Calculations on Mg4GaPb5 (P4/mmm) with DFT (PBEsol) yield an electronic density of states near the Fermi level (within about 0.2 eV) of 0.431 states/eV per atom.

Calculations on Zn2WMoN4 (P-6m2, no. 187) with DFT (r2SCAN) yield a lattice parameter along the a axis of 2.909 Å, a lattice parameter c of 10.76 Å, a D_calc of 9.827 g/cm3 and a nearest-neighbor distance averaged over all atoms of 2.136 Å.

With DFT (PBEsol), we obtain for Mn2Li5Ga (Pbam) a G_VRH of 15.13 GPa, a Hill-averaged Young's modulus of 39.06 GPa, a νH of 0.290, a longitudinal sound velocity vl (polycrystalline) of 4.199 km/s, an aggregate shear-wave velocity VS of 2.282 km/s and a ΘD (elastic) of 305.3 K.

With r2SCAN+D3(BJ), we obtain for ScSe3 (Cmcm, no. 63) (uniaxially strained by +2.4% along [010]) an electronic density of states near the Fermi level (within about 0.2 eV) of 0.154 states/eV per atom, a strain-induced change in total energy of 2.037 meV/atom and an axial stress under uniaxial loading (tensile positive) of 1.357 GPa.

Calculations on SiO2 (Cc, no. 9) (under biaxial strain of -0.75% in the (001) plane) with Tersoff (force field) yield a strain-induced change in total energy of 0.773 meV/atom and a mean in-plane stress (negative in compression) of -1.049 GPa.

Calculations on Ru3Ni3Ge2Si2 (Cm, no. 8) with DFT (r2SCAN) yield a formation energy from the elements of -0.26 eV per atom.

With MACE-MPA-0 (machine-learned potential), we obtain for Ca3Au2Mg2Sb4 (P-3m1, no. 164) a cell volume per atom of 27.2 Å3/atom.

Calculations on C4H4N6Te5 (P21/c, no. 14) with DFT (LDA) yield a hole conductivity effective mass (directional harmonic mean) of 1.815 m0.

With hybrid DFT (HSE06), we obtain for Cu2SiSe3 (P21/c, no. 14) (under biaxial strain of +1.5% in the (001) plane) a calculated direct band gap of 2.037 eV.

With LAK, we obtain for InPO4 (P6222, no. 180) (remark: doubtful: it includes the strain energy of another functional's geometry) a formation energy from the elements of -2.20 eV per atom.

Calculations on In3BP4 (Amm2, no. 38) with MACE-MPA-0 (machine-learned potential) yield an incompressibility of 69 GPa.

Calculations on Lu2RhCuGe4 (Amm2) (-1% uniaxial strain along [010]) with DFT (PBEsol) yield an electronic density of states near the Fermi level (within about 0.2 eV) of 0.290 states/eV per atom, a strain-induced change in total energy of 0.338 meV/atom and an axial stress under uniaxial loading (tensile positive) of -0.710 GPa.

With DFT (r2SCAN), we obtain for TaCoNiAl5 (Pmm2) a cell volume per atom of 13.8 Å3/atom.

Calculations on IrCo2PdGa4 (R-3m, no. 166) with DFT (r2SCAN) yield an electronic density of states near the Fermi level (within about 0.2 eV) of 0.275 states/eV per atom, a spin polarisation in the vicinity of the Fermi level of 11.18 %, a G_VRH of 62.42 GPa, a Hill-averaged Young's modulus of 167.1 GPa, an elastic tensor component C11 of 264.0 GPa and an elastic tensor component C12 of 132.9 GPa.

With DFT (r2SCAN), we obtain for Mg2La2Sb2N (I4/mmm) a lattice parameter along the a axis of 4.578 Å, a lattice parameter c of 16.14 Å, a D_calc of 5.734 g/cm3 and a nearest-neighbor distance averaged over all atoms of 2.576 Å.

Calculations on Hf3IrPdIn3 (P-6, no. 174) (under biaxial strain of +2% in the (11-20) plane) with LDA (VWN) yield an electronic density of states near the Fermi level (within about 0.2 eV) of 0.401 states/eV per atom.

With DFT (LDA), we obtain for HfPdNi2Si4 (Pm, no. 6) (uniaxially strained by +2.4% along [001]) an electronic density of states near the Fermi level (within about 0.2 eV) of 0.434 states/eV per atom.

With hybrid DFT (HSE06), we obtain for AgInTe2 (I-42d) (+1% biaxial strain in the (100) plane) a calculated direct band gap of 0.978 eV, a strain-induced change in total energy of 0.899 meV/atom and a mean in-plane stress (negative in compression) of 0.414 GPa. Experiment gives unstrained AgInTe2 (I-42d) a smallest direct gap of 1.12 eV (300 K, absorption).

With WC, we obtain for Tl2MnGeTe4 (I-42m, no. 121) a largest local spin magnetic moment μ_spin of 4.083 μ_B.

Calculations on L12 Fe3Ge (uniaxially strained by -1% along [001]) with DFT (LDA) yield an electronic density of states near the Fermi level (within about 0.2 eV) of 1.168 states/eV per atom, a mean Fermi speed of 1.848 10⁵ m/s, a spin polarisation in the vicinity of the Fermi level of -41.82 %, a largest local spin magnetic moment μ_spin of 1.893 μ_B, a magnetocrystalline anisotropy energy (positive for an easy axis) of -0.018 meV/atom and a volumetric magnetocrystalline anisotropy Kmc (positive for easy axis, negative for easy plane) of -0.259 MJ/m³. As measured, unstrained Fe3Ge (Pm-3m) has an ordered moment of 2.2 μB (for Fe, magnetization and Mossbauer spectroscopy).

With DFT (r2SCAN), we obtain for BaAuSn3 (I4mm, no. 107) (biaxially strained by -3% in the (001) plane, cell otherwise fixed) a nearest-neighbor distance averaged over all atoms of 2.901 Å, a shortest Ba–neighbor distance in the first coordination shell of 3.646 Å and a first-shell Ba bond distance (max.) of 4.466 Å.

With HSE12, we obtain for Hf2Si (P-62m) a calculated band gap Eg of 0.00 eV.

With rMS-RPBEl, we obtain for TiMnFe2Ir2Al2 (P-4m2, no. 115) (P-4m2 site ordering, fraction of unlike pairs = 100%) an electronic density of states near the Fermi level (within about 0.4 eV) of 0.413 states/eV per atom, a spin polarisation in the vicinity of the Fermi level of 93.08 % and a largest local spin magnetic moment μ_spin of 2.971 μ_B.

With HSE12, we obtain for NaHg2GaO4 (I-42m, no. 121) a calculated band gap Eg of 1.64 eV.